TaNbN2 (space group Imm2) / PET-OMat-S (machine-learned potential) / formation energy per atom -1.18 eV per atom
La2LuAl3O9 (space group Cmmm), at 6 GPa / r²SCAN / unit-cell edge length a 5.253 Å / cell length b 15.73 Å / unit cell dimension c 3.708 Å / crystallographic density D<sub>x</sub> 7.346 g/cc / average nearest-neighbor distance 1.998 Å / minimum distance from Al to its nearest neighbors 1.845 Å
W<sub>3</sub>Mo<sub>4</sub> (space group R-3m, No. 166) / optB88-vdW / V/N 16.4 Å³/atom
TeSe (space group P3221), +0.8% biaxial strain in the (0001) plane / PBE+D3(BJ) / unit-cell edge length a 4.201 Å / unit cell dimension c 11.07 Å / crystallographic density D<sub>x</sub> 6.085 g/cc / average nearest-neighbor distance 2.675 Å / minimum distance from Te to its nearest neighbors 2.675 Å / longest Te–neighbour distance in the first coordination sphere 2.675 Å
HgSnSe2 (space group R-3m) / GGA-PBE / crystallographic density D<sub>x</sub> 7.672 g/cc / average nearest-neighbor distance 2.955 Å / unit-cell edge length a 4.197 Å / unit cell dimension c 20.31 Å / mean distance between the mercury site and the 6 closest atoms 2.955 Å
NbWO<sub>5</sub> (space group Pm, No. 6), at 12 GPa / AM05 / DOS within ~0.2 eV of E<sub>F</sub> 0.292 states/eV per atom
Co<sub>2</sub>Pt<sub>3</sub>Si<sub>10</sub> (space group I4/mmm, No. 139) / GGA-PBEsol / crystallographic density D<sub>x</sub> 7.534 g/cc / average nearest-neighbor distance 2.383 Å / unit-cell edge length a 3.872 Å / unit cell dimension c 28.92 Å / mean distance between the platinum site and the 8 closest atoms 2.482 Å
Cd3S2Se (space group P3m1) / GW (G₀W₀@PBE) / theoretical E<sub>g</sub> (direct) 1.412 eV
Hf3Co3Ge2Si (space group P-6) / SevenNet-l3i5 (machine-learned potential) / incompressibility 165 GPa
Ni3TeO6-type ScMn<sub>2</sub>SbO<sub>6</sub> / GGA-PBE (remark: not the ground state) / theoretical band gap 0.85 eV
NiPt (space group Pm-3m, No. 221), at 1.5 GPa / optB88-vdW / DOS within ~0.2 eV of E<sub>F</sub> 1.690 states/eV per atom / mean Fermi velocity ⟨v<sub>F</sub>⟩ 3.206 10⁵ m/s / enthalpy relative to the CuPt-type phase 21.43 meV atom⁻¹
Sr<sub>2</sub>ZrRuO<sub>6</sub> (space group I4/m, No. 87), +2.4% uniaxial strain along [001] / optB88-vdW / DOS within ~0.2 eV of E<sub>F</sub> 0.279 states/eV per atom / spin polarization around the Fermi energy -95.52 % / largest on-site spin moment 1.397 Bohr magnetons
Ga<sub>2</sub>AlN<sub>3</sub> (space group P3m1, No. 156) / HSE06@PBE / theoretical band gap 3.77 eV; vs experiment: Ga2AlN3 (alloy, P63mc): band gap 4.09 eV (film, photoluminescence peak)
CoCu (space group P6<sub>3</sub>/mmc, No. 194) / AM05 / DOS within ~0.2 eV of E<sub>F</sub> 1.011 states/eV per atom / mean Fermi velocity ⟨v<sub>F</sub>⟩ 3.125 10⁵ m/s / spin polarization around the Fermi energy -65.81 % / largest on-site spin moment 1.527 Bohr magnetons
KCo2Ga9 (space group P6/mmm) / DFT-LDA / formation energy per atom -0.27 eV per atom
mu-Nb6Co7 (space group R-3m) / PET-OMat-S (machine-learned potential) / V/N 13.8 Å³/atom